DFT results

Calculations on trigonal SrBi2O6 [P-31m] with BLYP yield a V/N of 17.3 Å3/atom. As measured, it has a volume of 15.77 Å³/atom (diffraction).
Calculations on NiSO4·H2O [C2/c] with LAK yield a V/N of 9.6 Å3/atom. In experiments on NiSO4·H2O (C2/c), the volume is 9.50 Å³/atom (diffraction).
With PBE, we obtain for Ni3(BO3)2 kotoite a V/N of 9.3 Å3/atom. When it is measured, the volume is 9.07 Å³/atom (diffraction).
With r2SCAN0, we obtain for rhombohedral Co3Sn2S2 [R-3m] a V/N of 16.5 Å3/atom. Measurements on it find a volume of 15.54 Å³/atom (diffraction).
With SCAN, we obtain for Na3VB6O13 [P212121] a V/N of 10.4 Å3/atom. In the lab, Na3VB6O13 (P212121) shows a volume of 10.77 Å³/atom (273 K, diffraction).
With AM05, we obtain for Rh2Si [Pnma] a V/N of 12.9 Å3/atom.
With BEEF-vdW, we obtain for monoclinic CaAlSiN3 [Cc] a V/N of 11.9 Å3/atom.
Calculations on perovskite BaZrS3 [Pnma] with vdW-DF-cx yield a V/N of 24.4 Å3/atom.
With PBE, we obtain for monoclinic Gd(NO3)(OH)2 [P2_1] a V/N of 10.7 Å3/atom. In experiments on it, the volume is 10.11 Å³/atom (296 K, diffraction).
With PBE, we obtain for monoclinic Cs2ZnGe3S8 [P2_1/c] a V/N of 30.9 Å3/atom. Experiment gives it a volume of 27.55 Å³/atom (293 K, diffraction).
With BEEF-vdW, we obtain for monoclinic Hg3Se2Br2 [C2/m] a V/N of 32.9 Å3/atom. In the lab, it shows a volume of 28.79 Å³/atom (diffraction).
With BEEF-vdW, we obtain for monoclinic Pb2NbO2(SeO3)2Cl [P2_1] a V/N of 17.9 Å3/atom. As measured, it has a volume of 16.40 Å³/atom (293 K, diffraction).
With r2SCAN+D3, we obtain for Nb [Im-3m] a V/N of 17.7 Å3/atom. When Nb (Im-3m) is measured, the volume is 17.98 Å³/atom (diffraction).
With BEEF-vdW, we obtain for SrMg3SiN4 [I41/a] a V/N of 12.9 Å3/atom. Experimentally, it has a volume of 12.40 Å³/atom (293 K, diffraction).
Calculations on rock-salt SrTe [Fm-3m] with PBEsol yield a V/N of 36.0 Å3/atom.
With PBE, we obtain for monoclinic CsSbSe2 [P2_1/c] a V/N of 38.2 Å3/atom. Experiment gives CsSbSe2 (P21/c) a volume of 35.65 Å³/atom (diffraction).
Calculations on alpha-BeO with revPBE+D3 yield a V/N of 6.8 Å3/atom. In the lab, it shows a volume of 6.90 Å³/atom (diffraction).
With SCAN, we obtain for CsSnI3 [Pnma] (remark: it relaxed far from the starting structure) a V/N of 46.8 Å3/atom. As measured, it has a volume of 43.59 Å³/atom (300 K, diffraction).
Calculations on inyoite (CaB3O3(OH)5·4H2O) with rev-vdW-DF2 (remark: it relaxed far from the starting structure) yield a V/N of 8.2 Å3/atom.
Calculations on perovskite RbCoF3 with r2SCAN+D4 yield a V/N of 13.8 Å3/atom.
Calculations on B1 ScN with HSEsol yield a V/N of 11.1 Å3/atom. When it is measured, the volume is 10.94 Å³/atom (diffraction).
With PBE, we obtain for cubic Co2VGa [Fm-3m] a V/N of 12.0 Å3/atom. When it is measured, the volume is 12.08 Å³/atom (diffraction).
With revPBE+D3, we obtain for B1 GdAs a V/N of 24.1 Å3/atom. Experimentally, it has a volume of 25.08 Å³/atom (diffraction).
With revPBE+D3, we obtain for monoclinic Bi3O4Cl [C2/c] a V/N of 18.5 Å3/atom. Measurements on Bi3O4Cl (C2/c) find a volume of 18.66 Å³/atom (293 K, diffraction).
Calculations on CaMgSi [Pnma] with HSEsol yield a V/N of 22.4 Å3/atom. Experiment gives CaMgSi (Pnma) a volume of 22.93 Å³/atom (296 K, diffraction).
Calculations on C14 Laves phase TaFe2 with rVV10 yield a V/N of 13.1 Å3/atom.
Calculations on tetragonal TlSe [I4/mcm] with PET-MAD (a learned potential that was trained on r2SCAN), at its own relaxed structure and not DFT's yield a V/N of 29.5 Å3/atom. In experiments on TlSe (I4/mcm), the volume is 28.02 Å³/atom (diffraction).
With r²SCAN, we obtain for NaH3Se2O6 [P21/c] a V/N of 11.9 Å3/atom.
With revTPSS, we obtain for tetragonal BiOBr [P4/nmm] (remark: it relaxed far from the starting structure) a V/N of 25.5 Å3/atom. In the lab, it shows a volume of 20.64 Å³/atom (diffraction).
With revTPSS, we obtain for perovskite KTaO3 a V/N of 12.8 Å3/atom. In the lab, KTaO3 (Pm-3m) shows a volume of 12.69 Å³/atom (298 K, diffraction).
Calculations on beta-MgMoO4 [C2/m] with HSE06 yield a V/N of 13.4 Å3/atom. Experiment gives MgMoO4 (C2/m) a volume of 13.23 Å³/atom (293 K, diffraction).
Calculations on orthorhombic LuNiSi3 [Cmmm] with PBE+D3 yield a V/N of 15.3 Å3/atom.